Computed values

r2SCAN+D3(BJ) run on HfPbSe3Te [P3m1], +1.6% biaxial strain in the (0001) plane finished: mean atomic volume = 28.5 A^3/atom
SOGGA11 run on SrZn₅ [P6/mmm] finished: mean atomic volume = 21.9 A^3/atom [lab value: SrZn5 (Pnma): volume = 19.59 Å³/atom (diffraction)]
PET-OMAD-S (machine-learned potential) run on Tl₂TeS₄ [I4/m] finished: mean atomic volume = 27.5 A^3/atom
DFT (r2SCAN) run on Ru₂InSn [P4/mmm] finished: mean atomic volume = 16.3 A^3/atom
PET-OMat-S (machine-learned potential) run on Ca₂VO₃ [Immm], [010] axis strained uniaxially by +0.8% finished: mean atomic volume = 12.9 A^3/atom
hybrid DFT (HSE06) run on TiW₂RuN₄ [P3̄m1] finished: mean atomic volume = 9.8 A^3/atom
MACE-MPA-0 (machine-learned potential) run on CdGa₄Bi₄Te [R3m] finished: mean atomic volume = 33.2 A^3/atom
DFT (r2SCAN) run on La4Pb3SiO4 [I4mm] finished: mean atomic volume = 23.4 A^3/atom
Hartree-Fock run on CsK2InCl6 [R-3] finished: mean atomic volume = 38.2 A^3/atom
DFT (r2SCAN) run on Mg3SnS2Te2 [P3m1], at 6 GPa finished: mean atomic volume = 26.4 A^3/atom
AM05 run on ilmenite-type NaNbO3 [R-3] finished: mean atomic volume = 13.0 A^3/atom [lab value: volume = 12.83 Å³/atom (diffraction)]
DFT (r2SCAN) run on RhNiCu [P4mm] finished: mean atomic volume = 12.1 A^3/atom
EAM (force field) run on ZrTa₂W [P4/mmm] finished: mean atomic volume = 18.2 A^3/atom
vdW-DF2 run on LaScIr [P4/nmm] finished: mean atomic volume = 25.5 A^3/atom
DFT-PBEsol run on Cs₄SnPbSb₄ [I222] finished: mean atomic volume = 46.5 A^3/atom
SevenNet-l3i5 (machine-learned potential) run on Ru4Al3In9 [P1], +1.2% biaxial strain in the (001) plane finished: mean atomic volume = 21.8 A^3/atom
rev-vdW-DF2 run on Ba2NF [R-3m], at 4 GPa finished: mean atomic volume = 21.7 A^3/atom
hybrid DFT (HSE06) run on MgIr3 [Imm2], -1.5% biaxial strain in the (001) plane finished: mean atomic volume = 13.9 A^3/atom
DFT (r2SCAN) run on La₂Fe₂Al₂C [C2/m], under biaxial strain of +1.6% in the (001) plane finished: mean atomic volume = 19.5 A^3/atom
vdW-DF-C09 run on Hg₆Se₄TeS [Cm] finished: mean atomic volume = 29.5 A^3/atom
DFT (r2SCAN) run on CuHf₃N₄ [Pm3̄m] finished: mean atomic volume = 11.1 A^3/atom
hybrid DFT (HSE06) run on V₆SnSb [Pm3̄] finished: mean atomic volume = 14.6 A^3/atom
optB88-vdW run on LiCdPO₄ [I4̄] finished: mean atomic volume = 13.5 A^3/atom [lab value: LiCdPO4 (Pna21): volume = 11.54 Å³/atom (diffraction)]
PBEsol+D3(BJ) run on InGa₂AlAs₄ [P4̄2m] finished: mean atomic volume = 23.3 A^3/atom
MACE-MPA-0 (machine-learned potential) run on Nb₄Ru₂Mo₃ [P3̄m1] finished: mean atomic volume = 16.3 A^3/atom
AM05 run on Ag2HgBr2I2 [P1] finished: mean atomic volume = 34.9 A^3/atom
DFT-PBEsol run on Mo₄Al₃Pt [Fmm2] finished: mean atomic volume = 15.0 A^3/atom
DFT-PBEsol run on Ti₆Si₂P [P6̄2m] finished: mean atomic volume = 15.0 A^3/atom
PET-MAD-S 1.6 (machine-learned potential) run on Ga₃Al₂N₅ [Imm2] finished: mean atomic volume = 11.0 A^3/atom
r2SCAN+D3(BJ) run on WSSe [R3m] finished: mean atomic volume = 19.2 A^3/atom
DFT-PBEsol run on Mg5NiO6 [C2/m] finished: mean atomic volume = 9.3 A^3/atom
r2SCAN+D3(BJ) run on HfSnS₄ [P3̄m1], under biaxial strain of +1% in the (0001) plane finished: mean atomic volume = 22.9 A^3/atom